DFT results

Compound & Space group & Case & Theory & Remark & Result & measured \\
\hline
AlLa & Pm-3m & - & HSE & - & calculated band gap 0.00 eV & AlLa (Cmcm): band gap 0 eV (a metal, no gap) \\
V4GaGe & P4/mmm & +2% biaxial strain in the (001) plane & GGA-PBEsol & - & lowest optical phonon at the zone centre (negative if imaginary) 130.0 cm⁻¹ & - \\
low-pressure magnesium boronitride & - & under biaxial strain of -3% in the (0001) plane & PET-OMat-S (machine-learned potential) & - & energy relative to the unstrained cell 15.88 meV/atom; mean in-plane stress, positive in tension -7.122 GPa & - \\
Ag4BC & P4/mmm & - & HSE & - & density of states within about 0.2 eV of the Fermi level 0.401 states/eV per atom & - \\
Ti3WAu2 & P4/mmm & - & GGA-PBEsol & - & bulk modulus 169 GPa & - \\
Bi2AsS & R-3m & - & MS-B86bl & - & calculated band gap 0.00 eV & - \\
In2Ga2AlAs5 & R3m & on the lattice of In2Ga2AlP5 & sX-LDA & - & calculated smallest direct gap 1.003 eV & - \\
Y3PdAg2 & P4/mmm & - & TM & - & volume 22.6 Å³/atom & - \\
MoPtAl2 & P4/mmm & - & HSEsol+SOC & - & density of states within about 0.2 eV of the Fermi level 0.437 states/eV per atom; mean Fermi velocity 3.184 10⁵ m/s & - \\
In2AlP2As & I-4m2 & - & PBEsol+D3(BJ) & - & hole mass (harmonic mean over directions) 0.152 m_e & - \\
Cu2CdSiS4 & Pc & - & HSE12s & - & volume 19.7 Å³/atom & Cu2CdSiS4 (Pmn21): volume 19.24 Å³/atom (diffraction) \\
CaSnSeO6 & P312 & - & GGA-PBEsol & - & elastic constant C13 53.63 GPa; elastic constant C33 118.1 GPa; elastic constant C44 43.32 GPa; Poisson's ratio (Hill average) 0.288; longitudinal speed of sound in a polycrystal 6.063 km/s; transverse speed of sound in a polycrystal 3.311 km/s & - \\
AsSeO & I4/mmm & - & r²SCAN & - & calculated band gap 0.00 eV & - \\
Zr3Hf2NbN6 & P3m1 & fixed Zr3Ti2NbN6 cell & HSE & - & calculated band gap 0.00 eV & - \\
Ti2SnAsTe2 & P-4m2 & - & LDA & - & volume 20.1 Å³/atom & - \\
Sr4Sb2O & I4mm & - & GGA-PBEsol & - & bulk modulus 42 GPa & - \\
K4SeS3 & P3m1 & - & r²SCAN & - & formation energy -1.11 eV/atom & - \\
Rb3VO4 & I-42m & - & LDA+U & - & lowest optical phonon at the zone centre (negative if imaginary) 25.46 cm⁻¹; mean electronic relative permittivity 2.829; long-wavelength refractive index (mean over directions) 1.682; birefringence (extraordinary less ordinary index) 0.002 & - \\
Sn2GeSe3 & P3m1 & +1.6% biaxial strain in the (11-20) plane, other dimensions held & GGA-PBEsol & - & energy relative to the unstrained cell 4.082 meV/atom; mean in-plane stress, positive in tension 1.568 GPa & - \\
4H-germanium & P63/mmc & [11-20] axis strained uniaxially by -2.4% & LDA & without LO-TO splitting & highest zone-center phonon 295 cm-1 & unstrained Ge (diamond, Fd-3m): highest zone-centre phonon 300.7 cm⁻¹ (single crystal, 298 K, Raman scattering) \\
FrRbK2OI2 & I4mm & - & HSE & - & electron effective mass 0.34 m_e & - \\
LaInS3 & Pnma & - & GGA-PBEsol & - & formation energy -1.41 eV/atom & - \\
CdInGaSiO6 & R3 & - & SCAN & doubtful: it includes the strain energy of another functional's geometry & formation energy -2.08 eV/atom & - \\
10H-carborundum & P3m1 & [0001] axis strained uniaxially by +0.5% & r²SCAN & - & volume 10.4 Å³/atom & unstrained SiC (P3m1): volume 10.34 Å³/atom (diffraction) \\